{"formula": "AgCo3InBi", "sg": "P-6m2", "xc": "GGA-PBE", "spin polarisation near the Fermi level [%]": -71.69, "largest spin moment on one atom [μB]": 1.480}
{"formula": "Fe2IrNi5", "sg": "I4/mmm", "case": "P = 4 GPa", "xc": "GGA-PBE", "spin polarisation near the Fermi level [%]": -36.75, "largest spin moment on one atom [μB]": 2.918}
{"formula": "PbRu2ZrO6", "sg": "P4/mmm", "xc": "rVV10", "spin polarisation near the Fermi level [%]": -47.95, "largest spin moment on one atom [μB]": 0.492}
{"formula": "LaCeH6", "sg": "R-3m", "case": "(11-20)-plane biaxial strain: -3.6%", "xc": "GGA-PBEsol", "spin polarisation near the Fermi level [%]": 94.57, "largest spin moment on one atom [μB]": 0.858, "energy relative to the unstrained cell [meV/atom]": 14.89, "mean in-plane stress, positive in tension [GPa]": -6.435}
{"formula": "RuNbO4", "sg": "I-4m2", "xc": "GGA-PBE", "remark": "doubtful", "spin polarisation near the Fermi level [%]": -24.70, "largest spin moment on one atom [μB]": 0.236}
{"formula": "Ti4Co5Ni", "sg": "P4/mmm", "xc": "GGA-PBE", "spin polarisation near the Fermi level [%]": -9.59}
{"formula": "Ru3HgC", "sg": "Pm-3m", "case": "-3% uniaxial strain along [110]", "xc": "GGA-PBE", "remark": "doubtful", "spin polarisation near the Fermi level [%]": -21.84, "largest spin moment on one atom [μB]": 0.172}
{"formula": "vanadium(IV) selenide (VSe2)", "case": "free-standing 2D crystal", "xc": "r²SCAN", "spin polarisation near the Fermi level [%]": 81.89, "mean in-plane Young's modulus of the sheet [N/m]": 20.15}
{"formula": "cesium trichlorocobaltate(II) (CsCoCl3)", "sg": "P6_3/mmc", "case": "P = 1 GPa", "xc": "GGA-PBEsol", "spin polarisation near the Fermi level [%]": -98.82, "largest spin moment on one atom [μB]": 2.406, "experimental value": "CsCoCl3 (P63/mmc) at ambient pressure: ordered moment = 3.11 μB (single crystal, for Co, neutron diffraction)"}
{"formula": "MnWSb2", "sg": "P-3m1", "xc": "RPBE", "remark": "doubtful", "spin polarisation near the Fermi level [%]": -52.07}
{"formula": "Mo2CoNi2", "sg": "I4mm", "xc": "GGA-PBEsol", "spin polarisation near the Fermi level [%]": -50.48, "largest spin moment on one atom [μB]": 1.222}
{"formula": "MnFePt6", "sg": "P4/mmm", "xc": "DFT-LDA", "spin polarisation near the Fermi level [%]": -7.92, "largest spin moment on one atom [μB]": 3.642}
{"formula": "dichromium tritelluride (Cr2Te3)", "sg": "P-31c", "case": "(0001)-plane biaxial strain: +2%", "xc": "GGA-PBEsol", "spin polarisation near the Fermi level [%]": 59.25, "largest spin moment on one atom [μB]": 3.078, "energy relative to the unstrained cell [meV/atom]": 5.248, "mean in-plane stress, positive in tension [GPa]": 1.751, "experimental value": "unstrained Cr2Te3 (trigonal, Cr-deficient NiAs-type, P-31c): ordered moment = 2.6 μB (for Cr, neutron diffraction)"}
{"formula": "Bi2RuFeO6", "sg": "R3", "case": "under biaxial strain of +2.4% in the (0001) plane, other dimensions fixed", "xc": "GGA-PBE", "remark": "not the ground state; doubtful", "spin polarisation near the Fermi level [%]": 33.67}
{"formula": "MnTe2", "sg": "Pa-3", "xc": "GGA-PBE", "spin polarisation near the Fermi level [%]": -20.76, "largest spin moment on one atom [μB]": 3.434, "experimental value": "ordered moment = 5 μB (cubic, for Mn, 4.2 K)"}
{"formula": "B20 manganese monogermanide", "xc": "r²SCAN", "spin polarisation near the Fermi level [%]": -15.86, "largest spin moment on one atom [μB]": 2.521, "experimental value": "ordered moment = 1.81 μB (B20, for Mn, neutron powder diffraction)"}